Calculated properties

At the r2SCAN level, Al$_{2}$RuGa$_{3}$ (#166) shows a ΔE$_{f}$ of -0.04 eV/atom. At the r2SCAN level, Cd$_{2}$SnPbGe$_{2}$P$_{2}$As$_{2}$ (#1) shows a longest P bond length in the first coordination shell of 2.715 angstrom. At the BEEF-vdW level, Pt$_{3}$Pd (#221) shows a ΔE$_{f}$ of -0.02 eV/atom. At the r2SCAN level, SrCu$_{2}$Ga$_{3}$ (#191) (keeping the SrPd$_{2}$Ga$_{3}$ lattice) shows a ρ$_{ph}$(300 K) in the ab plane of 16.18 μΩ-cm, a c-axis electron-phonon resistivity at room temperature of 12.52 μΩ-cm, an electron-phonon coupling constant λ of 0.470 and an average distance an electron travels between collisions at room temperature of 9.287 nm. At the HSE06 level, AgAlSe$_{2}$ (#84) shows a calculated bandgap energy of 3.41 eV. In the lab, AgAlSe2 (I-42d) shows a band gap of 2.55 eV. According to HSE12s, ZrIrAgAl (#216) has a calculated bandgap energy of 0.00 eV. At the HSE06+BSE level, MgGe$_{2}$O$_{5}$ (#63) shows a refractive index n at 589 nm with electron-hole interaction of 1.927. According to r2SCAN+SOC, V2CrS6 (P-31m) has a N(E) within ~0.4 eV of E$_{F}$ of 0.487 states/eV per atom, a largest on-site spin moment of 2.743 Bohr magnetons and a magnitude of the largest atomic orbital magnetic moment of 0.022 Bohr magnetons. At the SCAN level, Hf$_{2}$GeAs$_{3}$ (#115) shows a mean atomic volume of 18.3 Å³/atom. At the HSE06 level, Mo$_{2}$Al (#139) shows a N(E) within ~0.2 eV of E$_{F}$ of 0.619 states/eV per atom and a Fermi velocity averaged over the Fermi surface of 4.511 10⁵ m/s. According to PBEsol, HfTi3Al2 (P-3m1) has a lattice constant a of 4.574 angstrom, a unit-cell edge length c of 5.593 angstrom, a density of 6.162 g/cm³ and a ⟨d$_{NN}$⟩ of 2.693 angstrom. At the r2SCAN level, hcp Sr shows a Debye temperature (elastic) of 140.1 K. As measured, Sr (Fm-3m) has a Debye temperature of 148 K (calorimetric, low temperature).